optB88-vdW run on andradite (Fe2Ca3Si3O12) finished: lattice constant a = 12.123 Å; vs lab value: a = 12.02 Å (andradite)
rVV10 run on monoclinic MgSrF4 (P21) finished: lattice constant a = 7.528 Å, lattice constant b = 17.042 Å, lattice constant c = 7.852 Å, cell angle β = 104.98 degrees
vdW-DF3-opt2 run on BaMnO3 (P63mc) finished: volume = 13.3 Å³/atom; vs lab value: BaMnO3 (P63/mmc): volume = 13.54 Å³/atom (diffraction)
r2SCAN+rVV10 run on Cr2CoO4 spinel finished: net moment = 0.43 μB/atom; vs lab value: net moment = 0.0114 μB/atom (the net moment of a conical spiral, on a single crystal)
r2SCANh run on MoPt (Pmma) finished: lattice constant a = 4.456 Å, lattice constant b = 2.719 Å, lattice constant c = 4.947 Å; vs lab value: a = 4.475, b = 2.729, c = 4.914 Å (on the paper's own axes)
HSE06 run on monoclinic Ti5Sr2Ba3O15 (C2/m) finished: volume = 12.3 Å³/atom
r2SCAN run on monoclinic MoO2 finished: volume = 10.9 Å³/atom; vs lab value: volume = 10.83 Å³/atom (diffraction)
LDA run on tetragonal ZnBr2 (I41/acd) finished: volume = 26.6 Å³/atom; vs lab value: volume = 29.42 Å³/atom (diffraction)